compound & space group & system & theory & V/N [A^3/atom] & experimental value \\
\hline
eta-Hf3N2 & R-3m & -2% biaxial strain in the (0001) plane & PBEsol & 13.2 & - \\
CaCu5-type Co$_{5}$Gd & - & under uniaxial strain of -1.5% in the [0001] direction & SevenNet-0 (machine-learned potential) & 13.9 & unstrained Co5Gd (P6/mmm): volume 14.12 Å³/atom (diffraction) \\
GeBi2S2Te2 & Imm2 & - & r²SCAN & 30.6 & - \\
51R-SiC & R3m & - & SevenNet-0 (machine-learned potential) & 10.5 & volume 10.34 Å³/atom (51-layer polytype, diffraction) \\
Mg3Zn2O5 & R-3m & +1.5% uniaxial strain along [0001] & PBEsol & 9.6 & - \\
cubic Ge (germanium) & Fm$\bar{3}$m & - & PET-OMat-S (machine-learned potential) & 19.3 & Ge (Fd-3m): volume 22.64 Å³/atom (298 K, diffraction) \\
InAg2BiSb2 & R3m & - & PET-OMat-S (machine-learned potential) & 27.5 & - \\
rhombohedral barium titanate & - & biaxial ε$_{∥}$ = +0.8%, (0001) plane & LDA & 12.5 & unstrained BaTiO3 (R3m): volume 12.84 Å³/atom (diffraction) \\
diamond cubic lead & - & - & PBE & 43.6 & Pb (Fm-3m): volume 30.32 Å³/atom (diffraction) \\
orthorhombic ordered Mg$_{0.75}$Zn$_{0.25}$O & Cmmm & - & PBE & 9.7 & - \\
trigonal Si$_{2}$CGe & P3m1 & - & rev-vdW-DF2 & 15.6 & - \\
HgZnS2 & P3m1 & - & Stillinger-Weber (force field) & 22.3 & - \\
β-NaFeO2-type magnesium silicon nitride & - & biaxial ε$_{∥}$ = +2.4%, (010) plane & PBE+D3(BJ) & 10.9 & - \\
Hg2Mg3S4Se & R3m & - & PW91 & 25.4 & - \\
trigonal ordered CdSe$_{0.5}$Te$_{0.5}$ & P3m1 & - & BLYP & 35.1 & - \\
Ga2AsSb & R3m & - & PBEsol & 25.6 & - \\